Simulation summary

| Formula | Space group | Case | Method | Remark | Result | experiment |
|---|---|---|---|---|---|---|
| cesium silver telluride Cs3AgTe | P6_3/m | -1% axial strain in the [0001] direction | r²SCAN | - | strain-induced change in total energy 0.406 meV/atom; σ_uniaxial (tensile > 0) -0.265 GPa | - |
| ordered Si0.5Ge0.125Sn0.375 | P2 | - | LDA | - | heat of formation 0.12 eV/atom | - |
| cobalt boride CoB | Cmcm | strained +1.12% in shear between [010] and [100] | PBEsol | - | density of states N(E) averaged over approximately EF ± 0.2 eV 0.350 states/eV per atom; average Fermi velocity 3.228 10⁵ m/s; strain-induced change in total energy 0.471 meV/atom; shear stress component 1.785 GPa | - |
| vanadium indium zinc carbide V4InZnC2 | P-6m2 | - | MACE-MPA-0 (machine-learned potential) | - | elastic stiffness constant C44 77.79 GPa; VRH Poisson's ratio 0.298; polycrystalline longitudinal elastic wave velocity vl 6.507 km s⁻¹; speed of sound (shear waves, polycrystal) 3.493 km s⁻¹; Debye temperature from elastic constants 495.9 K | - |
| WOBr3 | C2/m | +1% axial strain in the [100] direction | r²SCAN+rVV10 | - | unit-cell edge length a 13.21 Å; unit-cell edge length b 3.758 Å; lattice constant c 11.33 Å; mass density 5.853 g cm⁻³; avg. NN distance rNN 2.245 Å; shortest bond length from Br to its first coordination sphere 2.418 Å | unstrained WOBr3 (phase not stated): density = 5.87 g/cm³ |
| Ga2Se2Te | I4_1md | (100) biaxial strain, ε = +4.5% | B1WC | - | calculated energy band gap 2.12 eV | - |
| Al3In4P6Sb | Cm | strained +1.5% in shear between [001] and [010] | PBEsol | - | lowest zone-centre optic mode frequency (negative when imaginary) 50.58 cm-1 | - |
| Cs2HSeI | P2_1/m | - | TASK | doubtful | average electron effective mass 1.01 m_0 | - |
| Rb4HClBr2 | P2/m | - | SevenNet-0 (machine-learned potential) | - | lowest zone-centre optic mode frequency (negative when imaginary) 35.23 cm-1 | - |
| titanium tantalum vanadium germanide TiTaV2Ge2 | P4mm | - | PBEsol+DMFT | - | largest long-lived d-shell local moment in the paramagnetic state 0.116 μ_B; largest instantaneous d-shell magnetic moment 1.821 μ_B; mass enhancement m*/m 1.175 | - |
| ScInB2N4 | I-42m | - | PET-OMAD-S (machine-learned potential) | - | elastic stiffness constant C44 49.59 GPa; VRH Poisson's ratio 0.332 | - |
| beryllium silver titanium sulfide BeAg2TiS4 | I-42m | -1% axial strain in the [100] direction | HSE06 | - | calculated lowest direct bandgap 2.296 eV; strain-induced change in total energy 0.255 meV/atom; σ_uniaxial (tensile > 0) -0.403 GPa | - |
| Cu2PSe4 | I-42m | - | PBEsol | - | density of states N(E) averaged over approximately EF ± 0.2 eV 0.764 states/eV per atom; Hill shear modulus 13.75 GPa; VRH-averaged elastic modulus E 36.93 GPa; elastic stiffness constant C11 45.41 GPa; elastic stiffness constant C12 29.96 GPa; elastic stiffness constant C13 39.01 GPa | - |
| lead oxide PbO | Pnma | pressure: 1 GPa | r²SCAN+rVV10 | - | volume 18.1 Å³ per atom | PbO (P4/nmm) at ambient pressure: volume = 19.67 Å³/atom (182 K, diffraction) |
| SiP | R-3m | (0001) biaxial strain, ε = +2% | rev-vdW-DF2 | - | strain-induced change in total energy 9.533 meV/atom; mean in-plane normal stress in the tension-positive convention 3.644 GPa | - |
| HgPb2O2I2 | C2/m | - | LDA | - | average electron effective mass 0.38 m_0 | - |